According to r2SCAN0, NaSi₃BO₈ (P1̄) has a calculated band gap of 8.40 eV.

At the revPBE level, Mn2Mo3O8 (P63mc) shows a calculated band gap of 0.86 eV.

At the HSE06+D3 level, CsBa₂SnS₄Cl (P2₁/c) shows a calculated band gap of 3.86 eV. Experimentally, CsBa2SnS4Cl (α, monoclinic) has a band gap of 2.6 eV.

According to r2SCAN with spin-orbit coupling, monoclinic GeP (on the r2SCAN+rVV10 structure) has a calculated band gap of 0.74 eV. When it is measured, the band gap is 0.9 eV.

According to B3LYP, rock-salt SmTe (Fm-3m) (4f electrons in the valence) has a calculated band gap of 1.06 eV. When it is measured, the band gap is 0.63 eV (cubic, 4f-5d transition).

At the LC-ωPBE level, α-Zn3P2 (P42/nmc) (on the r2SCAN structure) shows a calculated band gap of 5.41 eV. Experiment gives it a band gap of 1.5 eV.

At the r2SCANh level, KB₆ (Pm3̄m) shows a calculated band gap of 0.00 eV.

At the GLLB-SC level, K₂AgVS₄ (Fddd) (on the r2SCAN+rVV10 structure) shows a calculated band gap of 2.23 eV.

According to mTASK, B1 LiH (on the r2SCAN structure) has a calculated band gap of 8.50 eV.

At the HSE06+D3 level, yellow-phase CsSnI3 (Pnma) shows a calculated band gap of 2.63 eV.

At the rVV10 level, Zn₂P₂S₆ (C2/m) shows a calculated band gap of 1.70 eV. Experimentally, Zn2P2S6 (C2/m) has a band gap of 3.4 eV.

At the HISS level, monoclinic GaTe (C2/m) (on the r2SCAN+rVV10 structure) shows a calculated band gap of 1.92 eV. In experiments on GaTe (C2/m), the band gap is 1.8 eV (layered, 0 K).

According to rVV10, Cs₂AgF₄ (Cmce) has a calculated band gap of 0.35 eV. As measured, Cs2AgF4 (phase not stated) has an optical gap of 2.2 eV (optical absorption).

According to HSE06, Ba₃MgTa₂O₉ (P3̄m1) has a calculated band gap of 4.91 eV.

At the PBEsol level, CaC₂ (I4/mmm) shows a calculated band gap of 1.04 eV.

According to G0W0 from r2SCAN, CsSbS₂ (P2₁/c) (on the r2SCAN+rVV10 structure) has a calculated band gap of 3.13 eV.